ordered Mg₀.₅Zn₀.₅O (R3m, rhombohedral), uniaxial strain ∥ [112̄0]: +1.5% / GGA-PBEsol / calculated smallest direct gap: 1.590 eV [observed: Mg0.5Zn0.5O (alloy, P63mc): band gap 4.5 eV (film)]
gold(I) sulfide (Pn3̄m, cubic), at a pressure of 4 GPa / GW (G0W0@LDA) / calculated energy gap: 2.51 eV
B₂AsSb (P4̄m2, tetragonal), +2.4% isotropic strain within the (001) plane / GGA-PBE / strain energy: 13.21 meV atom⁻¹ / mean in-plane stress σ∥ (positive = tensile): 5.226 GPa
BaMg₂P₂ (P3̄m1, trigonal) / mBJ / electron band mass: 0.46 m₀
In2GaN3 (P-3m1), on the lattice of Sc2GaN3 / SCAN / calculated smallest direct gap: 1.838 eV
A15 trivanadium silicide (Pm3̄n, cubic) / optB86b-vdW / volume per atom: 12.8 Å3/atom [observed: volume 13.24 Å³/atom (diffraction)]
chalcopyrite lithium gallium telluride (I4̄2d, tetragonal), at a pressure of 0.5 GPa / HSE06@PBE / calculated energy gap: 2.37 eV [observed: LiGaTe2 (chalcopyrite, I-42d) at ambient pressure: band gap 2.31 eV]
antifluorite lithium oxide, +1.2% isotropic strain within the (111) plane / PW91 / calculated energy gap: 5.26 eV [observed: unstrained Li2O (Fm-3m): optical gap 6.6 eV (optical absorption)]
ordered Hf₀.₂₅Ti₀.₇₅C (Pm3̄m, cubic) / GGA-PBEsol / density of states N(E) averaged over approximately EF ± 0.4 eV: 0.163 states/eV per atom / Voigt–Reuss–Hill shear modulus: 185.4 GPa / VRH Young's modulus: 449.1 GPa / highest phonon frequency at q = 0 for the cell used in the calculation: 680.6 1/cm / mixing enthalpy with respect to Fm3̄m TiC and Fm3̄m HfC: 54.56 meV atom⁻¹ / VRH Poisson's ratio: 0.211
ordered In₀.₅Ga₀.₅Te (P4/mmm, tetragonal) / MACE-MPA-0 (machine-learned potential) / volume per atom: 28.5 Å3/atom
CoPtIrAl₃ (P4mm, tetragonal) / PET-OMat-S (machine-learned potential) (remark: without LO-TO splitting) / ω_max(Γ): 387 1/cm
antiperovskite Ca₃NBi / HSE06@PBE / calculated energy gap: 1.25 eV
AlIn (P4/mmm) / r2SCAN meta-GGA (remark: doubtful: the cell and its end members may not have kept one structure) / mixing enthalpy (reference states: In and Al, both in space group I4/mmm): 220.1 meV atom⁻¹
3R-copper indium oxide / GGA-PBE / lowest zone-center optical phonon frequency (negative if imaginary): 122.0 1/cm
L10 AuCu (P4/mmm) / GGA-PBEsol (remark: without LO-TO splitting) / ω_max(Γ): 204 1/cm
2H-SiC (P63mc), at 20 GPa / GGA-PBEsol / second-order elastic constant C33: 649.9 GPa / second-order elastic constant C44: 154.5 GPa / VRH Poisson's ratio: 0.231 / polycrystalline longitudinal sound velocity: 12.65 km/s / aggregate shear-wave velocity VS: 7.484 km/s / Debye temperature from elastic constants: 1163 K [observed: SiC (3C, F-43m) at ambient pressure: Debye temperature 1200 K; SiC (phase not stated) at ambient pressure: Poisson's ratio 0.17 (ceramic grade SiC-1), longitudinal speed of sound 12200 m/s (ceramic, ultrasonic pulse-echo), transverse speed of sound 7.3 km/s]